{"compound": "InN3Sc2", "space_group": "P-3m1", "method": "LDA", "cell volume per atom [Å3/atom]": 11}
{"compound": "ordered CuGa2AsSe1.5S0.5", "space_group": "C2", "method": "PET-MAD-S 1.6 (machine-learned potential)", "cell volume per atom [Å3/atom]": 22}
{"compound": "Zn2SSe", "space_group": "P3m1", "method": "LDA", "cell volume per atom [Å3/atom]": 21}
{"compound": "Ca2GeHg", "space_group": "Fm-3m", "method": "r2SCAN-L", "cell volume per atom [Å3/atom]": 25}
{"compound": "GaNaP2S3Se3", "space_group": "P1", "method": "rVV10", "cell volume per atom [Å3/atom]": 24}
{"compound": "NbSi2", "space_group": "Cmcm", "system": "under biaxial strain of -1.2% in the (001) plane", "method": "HSE06", "cell volume per atom [Å3/atom]": 15, "experiment": "unstrained NbSi2 (P6222): volume = 14.60 Å³/atom (diffraction)"}
{"compound": "rhombohedral CdO3Sn", "method": "vdW-DF2", "cell volume per atom [Å3/atom]": 14}
{"compound": "AsBiLu2", "space_group": "R-3m", "method": "PBEsol", "cell volume per atom [Å3/atom]": 25}
{"compound": "LiCuSe", "space_group": "F-43m", "method": "SG4", "cell volume per atom [Å3/atom]": 16}
{"compound": "zircon-type LuO4P", "space_group": "I4_1/amd", "method": "LDA", "cell volume per atom [Å3/atom]": 11, "experiment": "volume = 11.40 Å³/atom (diffraction)"}
{"compound": "AlCr2Mn3", "space_group": "P4/mmm", "method": "rSCAN", "cell volume per atom [Å3/atom]": 11}
{"compound": "NiWSe4", "space_group": "P2/c", "method": "BEEF-vdW", "cell volume per atom [Å3/atom]": 20}
{"compound": "AgTaS3", "space_group": "Cmcm", "method": "r²SCAN", "cell volume per atom [Å3/atom]": 19, "experiment": "volume = 18.39 Å³/atom (diffraction)"}
{"compound": "Se6SnW2", "space_group": "C2/m", "method": "r2SCAN+rVV10", "cell volume per atom [Å3/atom]": 23}
{"compound": "Cs3RbLi2P2", "space_group": "Pm", "system": "+1.5% uniaxial strain along [100]", "method": "PET-OMAD-S (machine-learned potential)", "cell volume per atom [Å3/atom]": 33}
{"compound": "Ta2Ge", "space_group": "I4/mcm", "method": "mBEEF", "cell volume per atom [Å3/atom]": 16}
{"compound": "ordered Mg0.25Zn0.25Hg0.5S", "space_group": "I-42m", "method": "HSE06", "cell volume per atom [Å3/atom]": 23}
{"compound": "GaNiPtSc", "space_group": "P-6m2", "method": "LDA", "cell volume per atom [Å3/atom]": 15}
{"compound": "SrCa2Al", "space_group": "P4/mmm", "method": "OFR2", "cell volume per atom [Å3/atom]": 36}
{"compound": "C49-Si2Ti", "system": "ε_[001] = +3%, uniaxial", "method": "PBEsol", "cell volume per atom [Å3/atom]": 14, "experiment": "unstrained Si2Ti (Fddd): volume = 14.14 Å³/atom (diffraction)"}
{"compound": "hcp Ru", "system": "ε_[0001] = +1.5%, uniaxial", "method": "LDA", "cell volume per atom [Å3/atom]": 13, "experiment": "unstrained Ru (P63/mmc): volume = 13.55 Å³/atom (diffraction)"}
{"compound": "BaLaIr2Ge6", "space_group": "Amm2", "method": "r²SCAN", "cell volume per atom [Å3/atom]": 21}
{"compound": "S2Si", "space_group": "P3_221", "system": "at a pressure of 1.5 GPa", "method": "r2SCAN-L", "cell volume per atom [Å3/atom]": 21, "experiment": "S2Si (I-42d) at ambient pressure: volume = 21.34 Å³/atom (diffraction)"}
{"compound": "Ge3In2S6", "space_group": "R3m", "method": "LDA", "remark": "doubtful: it relaxed to a cell whose proportions differ from the given one's by over 8%", "cell volume per atom [Å3/atom]": 20}